Calculated properties

We ran AM05 on tetragonal Nb₅Ge₃ and found that its atomic volume is 16.2 A^3/atom.

We ran rVV10 on scheelite-type PbMoO₄ and found that its bulk modulus K is 74 GPa. In experiments on it, the bulk modulus is 67 GPa (scheelite, high-pressure powder x-ray diffraction).

We ran HSE06 on alpha-MoO₃ [Pnma, no. 62] (remark: it relaxed far from the starting structure) and found that its atomic volume is 14.6 A^3/atom. Measurements on MoO3 (Pnma) find a volume of 12.68 Å³/atom (293 K, diffraction).

We ran r²SCANh on MnPS₃ [C2/m, no. 12] (cell and ions relaxed in r2SCAN+rVV10) and found that its calculated minimum direct band gap is 2.85 eV. Experiment gives MnPS3 (C2/m) an optical gap of 3.0 eV (monoclinic).

When Bi3(TeO6)(BO3) [P63] is calculated with revTPSS, the formation energy per atom is -1.48 eV per atom.

We ran RPBE on delta-AuSn [P63/mmc] and found that its atomic volume is 24.6 A^3/atom. When it is measured, the volume is 22.35 Å³/atom (diffraction).

When BaHgS₂ [Pmc2₁, no. 26] is calculated with optB86b-vdW, the length of lattice vector a is 4.215 angstrom, the b is 14.362 angstrom and the unit-cell edge length c is 7.326 angstrom. In experiments on BaHgS2 (Pmc21), a = 4.217, b = 14.409, c = 7.335 Å (296 K, diffraction, on the paper's own axes).

We ran PBE on RhSi [P21/c] and found that its atomic volume is 13.4 A^3/atom. In the lab, RhSi (P21/c) shows a volume of 13.04 Å³/atom (diffraction).